Ba2Cd2Sb3 [C2/m] / HSE06 / calculated widest gap near the Fermi level: 0.514 eV / calculated gap between filled and empty levels: 0.514 eV
Cl9Nb2S4Tl5 [Immm], Cd(Tl) defect (6-fold site), on 1 of 10 sublattice sites / HSE06 / calculated widest gap near the Fermi level: 2.029 eV / calculated gap between filled and empty levels: 0.028 eV / largest spin moment on one atom: 0.071 μB
Al2In3N8Sc3 [P3m1], Vac(Sc) (q = 0) defect, 32-atom supercell / B3LYP / calculated widest gap near the Fermi level: 1.413 eV / calculated gap between filled and empty levels: 1.413 eV / net spin moment of the cell: 3 μB / largest spin moment on one atom: 0.636 μB
M'-lutetium orthotantalate, Hf(Lu) defect, on 1 of 4 sublattice sites / r2SCAN / calculated widest gap near the Fermi level: 3.911 eV / calculated gap between filled and empty levels: 0.248 eV
MgSe2Te2Zn3 [P3m1], Sb(Zn) defect (next to 1 Se and 3 Te), on 1 of 12 sublattice sites / r2SCAN+rVV10 (remark: doubtful) / calculated widest gap near the Fermi level: 0.947 eV
gallium monosulfide [R-3m], Re(Ga) defect, on 1 of 14 sublattice sites / LDA / calculated widest gap near the Fermi level: 0.474 eV / calculated gap between filled and empty levels: 0.474 eV [lab value: GaS (3-layer polytype, R-3m): band gap = 2.55 eV (film, room-temperature photoluminescence)]
magnesium dioxide [Pa-3], Mo(Mg) defect, on 1 of 16 sublattice sites / DD-r2SCANH (remark: doubtful) / calculated widest gap near the Fermi level: 4.207 eV [lab value: MgO2 (Pa-3): optical gap = 4.41 eV (nanostructure, UV-Vis absorption)]
CdMg2O4Zn [P4/mmm] / HSE06 / calculated widest gap near the Fermi level: 2.161 eV / calculated gap between filled and empty levels: 2.161 eV
zinc-blende ZnS, Ni(Zn) defect, on 1 of 16 sublattice sites / HSE06 / calculated widest gap near the Fermi level: 1.126 eV / calculated gap between filled and empty levels: 1.070 eV / net spin moment of the cell: 2 μB / largest spin moment on one atom: 1.503 μB [lab value: undoped ZnS (zincblende, F-43m): band gap = 3.54 eV (300 K, direct)]
GeSe2 [I-42d], Pb substituting for Ge, 1 in 10 / LDA / calculated widest gap near the Fermi level: 1.029 eV / calculated gap between filled and empty levels: 1.029 eV [lab value: undoped GeSe2 (amorphous): optical gap = 2.2 eV (optical absorption)]
fergusonite lanthanum orthoniobate, Ru(Nb) defect, x_Ru = 25% / HSE06 (remark: doubtful) / calculated widest gap near the Fermi level: 1.856 eV [lab value: undoped LaNbO4 (monoclinic fergusonite, C2/c): band gap = 4.35 eV (powder, UV-vis diffuse reflectance)]
MgO8Zn7 [C2], Vac(Zn) (q = 0) defect (site 2 of 4), 32-atom supercell / HSE06 / calculated widest gap near the Fermi level: 1.876 eV / calculated gap between filled and empty levels: 0.256 eV / net spin moment of the cell: 2 μB / largest spin moment on one atom: 0.602 μB